DFT results

TiPtS2Te2 [P3m1] by HSE06 hybrid DFT => magnetic moment 0.04 Bohr magnetons per atom
rhombohedral ErAlO3 [No. 167] by LDA (VWN) => magnetic moment 0.60 Bohr magnetons per atom
VSTe [P3m1] by rVV10+SOC => magnetic moment 0.38 Bohr magnetons per atom
triclinic CuC2N2S2 [No. 2] by LDA+U => magnetic moment 0.00 Bohr magnetons per atom
hexagonal Mo3Co2Ni [No. 187], lattice parameters set to Mo3Ru2Ni values by DFT-LDA (remark: doubtful) => magnetic moment 0.16 Bohr magnetons per atom
rhombohedral CaMnF6 [No. 148], +0.5% biaxial strain parallel to (0001) by WC => magnetic moment 0.38 Bohr magnetons per atom
tetragonal MnFeSe2 [No. 115] by r2SCAN+rVV10 => magnetic moment 1.04 Bohr magnetons per atom
tetragonal CrAu4 [No. 87] by r2SCAN meta-GGA (remark: not the ground state) => magnetic moment 0.81 Bohr magnetons per atom
TaVIr2O8 [Immm], -0.5% biaxial strain in the (001) plane by r2SCAN meta-GGA => magnetic moment 0.05 Bohr magnetons per atom
trigonal CaIr2O6 [No. 162] by DFT-LDA => magnetic moment 0.22 Bohr magnetons per atom
cubic NbFeP [No. 216], lattice parameters set to NbFeAs values by revTPSS => magnetic moment 0.00 Bohr magnetons per atom
HfMnCu3Zn [R3m] by PBEsol+SOC (remark: not the ground state) => magnetic moment 0.46 Bohr magnetons per atom
Hg2Mn3S2Te3 [R3m], on the lattice of Hg2Zn3S2Te3 by r2SCAN meta-GGA => magnetic moment 1.50 Bohr magnetons per atom
MnSnAl [P42/mmc] by HSE06 hybrid DFT => magnetic moment 1.23 Bohr magnetons per atom
tetragonal Co3CuAl2 [No. 99] by r2SCAN meta-GGA => magnetic moment 0.64 Bohr magnetons per atom
cubic CaFeO3 [No. 221], lattice parameters set to SrFeO3 values by r2SCAN meta-GGA => magnetic moment 0.78 Bohr magnetons per atom
MgMn2O3 [Immm], on the lattice of MgCu2O3 by DFT (PBEsol) => magnetic moment 1.52 Bohr magnetons per atom
FeCo2Ga4 [I4/mmm] by DFT (PBEsol) => magnetic moment 0.05 Bohr magnetons per atom
stannite Ag2CoSnS4 by r2SCAN meta-GGA => magnetic moment 0.00 Bohr magnetons per atom
Fe5Ga [Cmmm], +1.6% biaxial strain in the (001) plane by WC => magnetic moment 1.88 Bohr magnetons per atom
D019 Fe3Sn by HSE12s (remark: doubtful: the cells may be in different spin or electronic states, so their differences needn't come from the stated change) => magnetic moment 2.32 Bohr magnetons per atom; vs expt.: saturation moment per atom = 1.7 μB (single crystal, 2 K, SQUID magnetometry)
orthorhombic VPd3Au2 [No. 65], lattice parameters set to TiPd3Au2 values by r2SCAN meta-GGA => magnetic moment 0.35 Bohr magnetons per atom
rhombohedral Cr2MoFe [No. 166] by AM05 => magnetic moment 0.00 Bohr magnetons per atom
ScSbNi2O6 [R3] by DFT-LDA (remark: not the ground state) => magnetic moment 0.40 Bohr magnetons per atom